When PdZn5 (space group P-62m) is calculated with HSE03, the computed Eg is 0.00 eV.
We ran DD-r2SCANH on Pb3CdS2Se2 (space group R3m) (+2.4% shear strain between [11-20] and [1-100]) and found that its computed Eg is 1.08 eV.
When NaCd2GaO4 (space group I-42m) is calculated with PBEsol+U, the computed Eg is 0.97 eV.
We ran PBEsol on HfO2 (space group P42/nmc) and found that its isotropically averaged refractive index n(λ → ∞) is 2.276 and its refractive index difference ne − no is -0.112. Measurements on HfO2 (phase not stated) find a refractive index of 1.95 (infrared).
We ran r²SCAN on Cu2MgGeSe4 (space group I-4) and found that its ρ_calc is 4.951 g/cm^3, its mean nearest-neighbour distance is 2.427 Å, its a-axis length is 5.646 Å, its c-axis length is 11.36 Å and its mean bond length between the Mg site and its 4 nearest neighbours is 2.558 Å.
We ran HSE06+BSE on InVO4 (space group Pnc2) (at the lattice parameters of InNbO4) and found that its binding energy of the lowest zero-momentum exciton is 0.824 eV and its real part of the complex refractive index at 589 nm with excitonic effects is 2.501.
When Cd3MgS2Se2 (space group R3m) is calculated with PBEsol (remark: doubtful), the total (electronic + ionic) dielectric constant is 9.5.
We ran HSE06 on LiMgCuSn (space group F-43m) and found that its bulk modulus K is 60 GPa.
We ran HSE06 on Ca2AgCuS4 (space group C2/m) and found that its me* is 0.27 m₀.
When InAl3N2P2 (space group P3m1) (at the lattice parameters of GaAl3N2P2) is calculated with MACE-MPA-0 (machine-learned potential) (remark: without LO-TO splitting), the highest Γ-point phonon frequency is 711 cm^-1.
We ran PET-MAD-S 1.6 (machine-learned potential) on Pb2Cd2S3Te (space group Cm) (uniaxial strain ∥ [010]: +1.6%) (remark: doubtful: the cells may differ in a second way, such as a distortion that only some of them made, so their differences needn't come from the stated change) and found that its V/N is 25.6 A^3/atom.
We ran MS0 on BaSiN2 (space group I-42d) and found that its V/N is 14.4 A^3/atom. In experiments on BaSiN2 (Cmce), the volume is 15.09 Å³/atom (150 K, diffraction).
When BaSrCaFeS6 (space group F-43m) is calculated with HSE06 (remark: without LO-TO splitting), the highest Γ-point phonon frequency is 378 cm^-1.
When TiAl6 (space group C2/m) is calculated with PBEsol, the mean density of states in a window of roughly ±0.2 eV centred on EF is 0.681 states/eV per atom.
We ran r²SCAN on Zr2In (space group I4/mmm) and found that its intrinsic resistivity at 300 K is 38.1 μΩ·cm.
We ran HSE06 on La2Mn2O3Te2 (space group I4/mmm) (-2.4% biaxial strain in the (100) plane) (remark: doubtful: the result may have an error that comes from the set-up or the analysis) and found that its maximum atom-resolved spin moment is 4.253 Bohr magnetons.
We ran r²SCAN on Sr3CuAg2As3 (space group R32) (at 6 GPa) and found that its lowest zone-center optical phonon frequency (negative if imaginary) is 71.37 cm^-1.
When zinc-blende AlAs (space group F-43m) (-0.75% biaxial strain in the (001) plane) is calculated with PBEsol, the V/N is 22.7 A^3/atom. In the lab, unstrained AlAs (F-43m) shows a volume of 22.67 Å³/atom (diffraction).
When Be2Zn2SeTe3 (space group Cm) is calculated with r²SCAN, the mean bond length between the Be site and its 4 nearest neighbours is 2.417 Å.
We ran r²SCAN on AgSbTe (space group C2/c) (remark: without LO-TO splitting) and found that its highest Γ-point phonon frequency is 174 cm^-1.
We ran optB88-vdW on BaTaN2 (space group R-3m) and found that its θD^el is 450.1 K.
When Al2Ge (space group P-3m1) is calculated with r2SCAN+D3(BJ), the lowest zone-center optical phonon frequency (negative if imaginary) is 188.8 cm^-1.
We ran r2SCAN+D4 on BaSrBiBr (space group R-3m) (remark: doubtful) and found that its hole eff. mass (directional harmonic avg.) is 2.861 m₀.
We ran r²SCAN on HfNbN2 (space group P63/mmc) and found that its formation energy is -1.50 eV per atom.